Simulation summary

DFT (r2SCAN) predicts that Cu2Sb in P4/nmm has an atomic volume of 16 Å3/atom. As measured, Cu2Sb (P4/nmm) has a volume of 16.28 Å³/atom (diffraction).
hybrid DFT (HSE06) gives Sr₆YGa(BO₃)₆ in R3̄ (temperature: 300) a lattice thermal conductivity along the most conductive direction at 300 K from the Boltzmann transport equation with HSE06 of 1.87 W/(m K), an orientation-averaged phonon thermal conductivity at 300 K excluding phonon-isotope scattering (BTE with the HSE06 hybrid functional) of 1.70 W/(m K), a relative contribution of four-phonon processes to the scattering of heat-carrying modes at 300 K, from the Boltzmann transport equation with HSE06 of 15.5 %, a phonon mean free path at which the normalized cumulative κL reaches 0.5 (BTE with HSE06, T = 300 K) of 16.0 nm, a κ_lat (a axis, 300 K, HSE06 BTE) of 1.60 W/(m K) and a κL along b at 300 K (BTE, HSE06) of 1.60 W/(m K).
Boltzmann equation in r²SCAN+U predicts that Gd₃CuO₆ in P1̄ (temperature: 300) (remark: without scattering by spins) has a mean phonon thermal conductivity κph at 300 K calculated using r2SCAN with a Hubbard U correction of 3.70 W/(m K), a smallest principal value of the lattice thermal conductivity tensor at 300 K from the Boltzmann transport equation with r²SCAN+U of 3.23 W/(m K) and a lattice thermal conductivity anisotropy κ_max/κ_min at 300 K (r2SCAN+U, BTE) of 1.27.
hybrid DFT (HSE06) gives KTlCl4 in I41/a a computed band gap of 3.6 eV.